{"formula": "Ti3NbC2N2", "sg": "R-3m", "case": "on the lattice of Zr3NbC2N2", "xc": "r²SCAN", "mean nearest-neighbour distance [Å]": 2.262, "Ti-site bond length averaged over the 6 nearest neighbours [Å]": 2.285}
{"formula": "CSe2 (carbon diselenide)", "sg": "P42/mnm", "case": "+1.5% shear strain between [110] and [001]", "xc": "HSEsol", "theoretical min. direct gap [eV]": 3.210}
{"formula": "SiI3", "sg": "R-3", "xc": "rev-vdW-DF2", "volume [Å³/atom]": 40.8, "lab value": "volume 40.90 Å³/atom (173 K, diffraction)"}
{"formula": "C15H30InN3O3S3", "sg": "P-1", "xc": "LDA", "remark": "doubtful", "average electron effective mass [m_0]": 5.60}
{"formula": "Ba2RuNbO6", "sg": "P4/mmm", "case": "P4/mmm order with 67% unlike pairs", "xc": "HSE06", "remark": "doubtful: a missing or small moment may come from starting with too little spin, or none", "net spin moment [μ_B/atom]": 0.00}
{"formula": "FeSnNi6", "sg": "P4/mmm", "xc": "rSCAN", "average DOS within approximately ±0.4 eV of the Fermi level [states/eV per atom]": 0.612, "electron spin polarization in an energy window around E_F [%]": -37.43, "maximum local spin moment [μB]": 3.203}
{"formula": "Zr5Ni2Pd", "sg": "P-4m2", "xc": "r²SCAN", "E_f [eV per atom]": -0.20}
{"formula": "wurtzite cadmium(II) selenide", "case": "+2.4% uniaxial strain along [1-100]", "xc": "mBJ", "average electron effective mass [m_0]": 0.17, "lab value": "unstrained CdSe (P63mc): electron mass 0.13 m_e (at Γ)"}
{"formula": "RuCo6Ni", "sg": "P4/mmm", "xc": "r²SCAN", "volume [Å³/atom]": 11.3}
{"formula": "Hf3ZrNi4Ga2Sb2", "sg": "C2", "case": "-1.2% uniaxial strain along [001]", "xc": "r²SCAN", "volume [Å³/atom]": 17.6}
{"formula": "Zr6Co4AgAu", "sg": "I4/mmm", "case": "+1% uniaxial strain along [001]", "xc": "r²SCAN", "volume [Å³/atom]": 17.2}
{"formula": "Ti2Ir2Co2CdGa", "sg": "P-4m2", "xc": "PBEsol", "remark": "without LO-TO splitting", "highest optical phonon frequency at Γ [cm-1]": 299}
{"formula": "rock-salt CaO", "sg": "Fm-3m", "case": "+1.2% uniaxial strain along [110]", "xc": "r²SCAN", "volume [Å³/atom]": 13.9, "lab value": "unstrained CaO (Fm-3m): volume 13.97 Å³/atom (293 K, diffraction)"}
{"formula": "ScHf4Fe5", "sg": "P4/mmm", "xc": "MACE-MPA-0 (machine-learned potential)", "E_f [eV per atom]": -0.28}
{"formula": "FeCo3Ag", "sg": "Cmcm", "xc": "EAM (force field)", "VRH shear modulus G [GPa]": 43.66, "Young's modulus (Voigt–Reuss–Hill average) [GPa]": 119.2, "Poisson's ratio from the Hill-averaged bulk and shear moduli": 0.365, "polycrystalline longitudinal sound velocity [km/s]": 4.794, "transverse wave speed c_T in a polycrystalline solid [km/s]": 2.213, "Debye temperature from elastic constants [K]": 318.2}
{"formula": "Ag2NiSn", "sg": "P4/nmm", "xc": "BEEF-vdW", "stiffness matrix element C33 [GPa]": 85.58, "stiffness matrix element C44 [GPa]": 35.60, "Poisson's ratio from the Hill-averaged bulk and shear moduli": 0.373, "polycrystalline longitudinal sound velocity [km/s]": 3.469, "transverse wave speed c_T in a polycrystalline solid [km/s]": 1.559, "Debye temperature from elastic constants [K]": 201.0}
{"formula": "CdI2-type germanium(IV) sulfide", "xc": "RPA@r2SCAN", "total-energy difference E − E_P3121 [meV per atom]": 34.79}
{"formula": "Ta4BC", "sg": "P4/mbm", "xc": "PET-OMat-S (machine-learned potential)", "stiffness matrix element C44 [GPa]": 142.7, "Poisson's ratio from the Hill-averaged bulk and shear moduli": 0.248, "polycrystalline longitudinal sound velocity [km/s]": 5.550, "transverse wave speed c_T in a polycrystalline solid [km/s]": 3.213, "Debye temperature from elastic constants [K]": 446.3}
{"formula": "Cd3CaO4", "sg": "Cmmm", "xc": "MACE-MPA-0 (machine-learned potential)", "volume [Å³/atom]": 13.7}
{"formula": "TiNbSi4", "sg": "C2/m", "xc": "PBEsol", "volume [Å³/atom]": 14.3}
{"formula": "Ca4Ni4Cd", "sg": "C2/m", "xc": "r²SCAN", "Cd-site bond length averaged over the 4 nearest neighbours [Å]": 2.608}
{"formula": "Cr7Ge", "sg": "Pm-3", "case": "-2% biaxial strain in the (111) plane", "xc": "mBEEF", "average DOS within approximately ±0.2 eV of the Fermi level [states/eV per atom]": 0.776}
{"formula": "BaNb2O6", "sg": "Pmma", "xc": "PET-OMat-S (machine-learned potential)", "volume [Å³/atom]": 14.7, "lab value": "BaNb2O6 (P21/c): volume 13.86 Å³/atom (diffraction)"}
{"formula": "CoAu2In", "sg": "Pmmm", "xc": "r²SCAN", "remark": "doubtful: it relaxed to a cell whose proportions differ from the given one's by over 8%", "K_0 [GPa]": 126}
{"formula": "Pt3AgCu4", "sg": "Pmm2", "case": "-3% uniaxial strain along [010]", "xc": "PBEsol", "volume [Å³/atom]": 13.5}
{"formula": "RhNi7", "sg": "Fm-3m", "xc": "PET-OMat-S (machine-learned potential)", "K_0 [GPa]": 200}
{"formula": "YBrClI", "sg": "P-1", "case": "+1% uniaxial strain along [010]", "xc": "LDA", "direction-averaged hole mass m_h (harmonic mean) [m_0]": 3.579}
{"formula": "KGaTe2", "sg": "Cccm", "xc": "PET-MAD-S 1.6 (machine-learned potential)", "lowest zone-center optical phonon frequency (negative if imaginary) [cm-1]": 35.61}
{"formula": "Sr2Pd4As3", "sg": "I-4m2", "xc": "r²SCAN", "volume [Å³/atom]": 20.9}
{"formula": "HfZrO2Se2", "sg": "Pmm2", "case": "at 10 GPa", "xc": "HSE06@PBE", "theoretical min. direct gap [eV]": 1.807}
{"formula": "C8H8N2O2", "sg": "C2/c", "case": "at 3 GPa", "xc": "r2SCAN+D4", "average electron effective mass [m_0]": 1.52}
{"formula": "YSc6InN8", "sg": "C2/m", "case": "+3% biaxial strain in the (001) plane, other dimensions held", "xc": "r²SCAN", "average electron effective mass [m_0]": 0.33}